Simulation summary

La2S3 [Pnma] was studied in HSE06+D3, where its average volume per atom equals 24 Å^3/atom. In experiments on La2S3 (Pnma), the volume is 25.78 Å³/atom (diffraction).

Within B3LYP, K2Ca(CO3)2 [R-3m] is found to have an average volume per atom of 14 Å^3/atom. Experiment gives K2Ca(CO3)2 (R-3m) a volume of 13.80 Å³/atom (diffraction).

Within PBE+D3, C14 Os₂Y [P6₃/mmc, no. 194] is found to have an average volume per atom of 18 Å^3/atom.

zinc-blende boron phosphide was studied in SCAN, where its average volume per atom equals 12 Å^3/atom. In experiments on it, the volume is 11.77 Å³/atom (diffraction).

Within BEEF-vdW, rock-salt niobium carbide [Fm3̄m, no. 225] is found to have an average volume per atom of 11 Å^3/atom. In experiments on it, the volume is 11.16 Å³/atom (diffraction).

Within B3LYP, OsSb2 [Pnnm] is found to have an average volume per atom of 22 Å^3/atom. When it is measured, the volume is 21.26 Å³/atom (diffraction).

tetragonal thallium indium diselenide [I4/mcm, no. 140] was studied in r²SCANh, where its average volume per atom equals 29 Å^3/atom. When it is measured, the volume is 27.77 Å³/atom (diffraction).

Rb2Cu2TiS4 [P42/mcm] was studied in HSE, where its average volume per atom equals 24 Å^3/atom. Experiment gives Rb2Cu2TiS4 (P42/mcm) a volume of 22.95 Å³/atom (153 K, diffraction).

Within PBE0, cubic perovskite potassium magnesium fluoride is found to have an average volume per atom of 13 Å^3/atom. Measurements on it find a volume of 12.67 Å³/atom (diffraction).

vanadium(III) chloride [R3̄, no. 148] was studied in r²SCAN+U+rVV10, where its average volume per atom equals 23 Å^3/atom. When it is measured, the volume is 22.62 Å³/atom (diffraction).

Within r²SCAN+rVV10, CuBaB₂O₅ [C2, no. 5] is found to have an average volume per atom of 13 Å^3/atom. Experimentally, CuBaB2O5 (C2) has a volume of 13.04 Å³/atom (diffraction).

K2B4O7 [P-1] was studied in vdW-DF-cx, where its average volume per atom equals 12 Å^3/atom. In the lab, it shows a volume of 11.92 Å³/atom (diffraction).

Within r²SCAN+rVV10, alpha-dysprosium(III) sulfide is found to have an average volume per atom of 21 Å^3/atom. Experimentally, it has a volume of 21.38 Å³/atom (diffraction).

Within r²SCAN+D3, Al₃Pt₂ [P3̄m1, no. 164] is found to have an average volume per atom of 16 Å^3/atom.

Within revPBE+D3, RbFeMo2O8 [P-3m1] (remark: D3 may have made this false) is found to have an average volume per atom of 18 Å^3/atom.

Within r²SCAN+U, orthoferrite TmFeO₃ is found to have an average volume per atom of 11 Å^3/atom. When it is measured, the volume is 11.10 Å³/atom (diffraction).

aluminum oxychloride [Pmmn, no. 59] was studied in B3LYP (remark: it relaxed far from the starting structure), where its average volume per atom equals 21 Å^3/atom. Experimentally, it has a volume of 16.71 Å³/atom (diffraction).

Within r²SCANh, V₅Ge₃ [I4/mcm, no. 140] is found to have an average volume per atom of 14 Å^3/atom. Measurements on V5Ge3 (P63/mcm) find a volume of 14.23 Å³/atom (diffraction).

Within revPBE, rock-salt calcium sulfide is found to have an average volume per atom of 24 Å^3/atom. In the lab, it shows a volume of 23.03 Å³/atom (diffraction).

perovskite potassium cobalt fluoride [Pm3̄m, no. 221] was studied in LAK, where its average volume per atom equals 14 Å^3/atom. Experimentally, it has a volume of 13.49 Å³/atom (diffraction).

Within revPBE, tetragonal KO2 [I4/mmm] is found to have an average volume per atom of 19 Å^3/atom. In the lab, it shows a volume of 18.16 Å³/atom (diffraction).

Within LDA, Ta₂K₃AsS₁₁ [Cc, no. 9] is found to have an average volume per atom of 23 Å^3/atom. Measurements on Ta2K3AsS11 (Cc) find a volume of 24.22 Å³/atom (100 K, diffraction).

Within PBE+D3, orthorhombic LaInO3 [Pnma] is found to have an average volume per atom of 14 Å^3/atom. Experimentally, LaInO3 (Pnma) has a volume of 13.97 Å³/atom (295 K, diffraction).

cubic silicon pyrophosphate [Pa3̄, no. 205] was studied in vdW-DF-cx, where its average volume per atom equals 11 Å^3/atom. When SiP2O7 (P21/c) is measured, the volume is 11.01 Å³/atom (diffraction).

Within optB88-vdW, CsCl-type RhHo is found to have an average volume per atom of 20 Å^3/atom. In experiments on it, the volume is 19.26 Å³/atom (diffraction).

K4Ge(P2S6)2 [C2/c] was studied in vdW-DF-cx, where its average volume per atom equals 25 Å^3/atom. In experiments on K4Ge(P2S6)2 (C2/c), the volume is 25.91 Å³/atom (293 K, diffraction).

tolbachite (copper(II) chloride) was studied in revPBE, where its average volume per atom equals 45 Å^3/atom. When it is measured, the volume is 21.92 Å³/atom (diffraction).

Within r²SCAN0, In₃CuK₂Se₆ [C2/c, no. 15] is found to have an average volume per atom of 29 Å^3/atom. Experiment gives it a volume of 28.88 Å³/atom (293 K, diffraction).

UO [Fm-3m] was studied in rev-vdW-DF2, where its average volume per atom equals 14 Å^3/atom. Experiment gives it a volume of 14.89 Å³/atom (diffraction).

Within MACE-MPA-0 (a learned potential that was trained on PBE), at its own relaxed structure and not DFT's, FeB-type thorium monosilicide is found to have an average volume per atom of 24 Å^3/atom. When it is measured, the volume is 24.08 Å³/atom (diffraction).

Within vdW-DF-cx, tetragonal Ru₂Ge₃ is found to have an average volume per atom of 15 Å^3/atom. Measurements on it find a volume of 14.76 Å³/atom (diffraction).

Within GGA-PBEsol, Heusler Mn2VAl [Fm-3m] is found to have an average volume per atom of 12 Å^3/atom.